[HSE] RhSn [P6₃/mmc, No. 194]: volume = 18.8 A^3/atom [experiment: RhSn (P213): volume 16.90 Å³/atom (diffraction)]
[WC] TaPd₂Ga [P4/mmm, No. 123]: volume = 15.1 A^3/atom
[PBEsol+D3(BJ)+SOC] AgYSSe [R3m]: volume = 20.7 A^3/atom
[SevenNet-0 (machine-learned potential)] Ga₅N₂As₃ [R3m, No. 160]: volume = 19.1 A^3/atom
[r²SCAN] SrAgSb [P63/mmc]: volume = 28.6 A^3/atom [experiment: volume 27.93 Å³/atom (diffraction)]
[TM] CsKCd₂P₂ [P-3m1, No. 164]: volume = 29.2 A^3/atom
[r²SCAN] TiW₅Sb₂ [P-4m2, No. 115]: volume = 16.6 A^3/atom
[HSE] KNa2Au3SbP [R3m]: volume = 25.5 A^3/atom
[PET-OMat-S (machine-learned potential)] CoCuAl2 [Pmc21]: volume = 12.7 A^3/atom
[r2SCAN+D3(BJ)] Rb2Cu2OSe [Amm2]: volume = 27.4 A^3/atom
[GGA-PBEsol] MgHg₃SeTe₃ [R3m, No. 160]: volume = 32.5 A^3/atom
[PET-MAD-S 1.6 (machine-learned potential)] AlGa₃P₂Sb₂ [Pm, No. 6]: volume = 24.4 A^3/atom
[PET-OMat-S (machine-learned potential)] Rb₂Ca₂PAs [P4mm, No. 99]: volume = 34.7 A^3/atom
[LAK] Ga₇Al [Fm-3m, No. 225]: volume = 18.0 A^3/atom
[r²SCAN] Y6WO12 [R-3]: volume = 13.5 A^3/atom [experiment: volume 13.45 Å³/atom (diffraction)]
[r²SCAN] Ti₆Ni₄InGa [I4/mmm, No. 139]: volume = 14.7 A^3/atom
[GGA-PBEsol] SrHg3F8 [Pm-3m]: volume = 14.7 A^3/atom
[r2SCAN+D4] RbAg₂H₃ [Immm, No. 71]: volume = 14.8 A^3/atom
[GGA-PBEsol] WO₂ [Fm-3m, No. 225], P = 15 GPa: volume = 9.4 A^3/atom [experiment: WO2 (P21/c) at ambient pressure: volume 11.09 Å³/atom (diffraction)]
[r²SCAN] HgZn₄Te₅ [I-4m2, No. 119]: volume = 29.9 A^3/atom
[MACE-MPA-0 (machine-learned potential)] SrGa2O4 [C2]: volume = 15.3 A^3/atom [experiment: SrGa2O4 (P21/c): volume 14.42 Å³/atom (diffraction)]
[r²SCAN] Ga₂CO [P-4m2, No. 115]: volume = 12.1 A^3/atom
[HSE] CuZn₃Te₄ [P-43m, No. 215]: volume = 28.0 A^3/atom
[GGA-PBEsol] lithium niobate-type ZnGeO₃: volume = 9.6 A^3/atom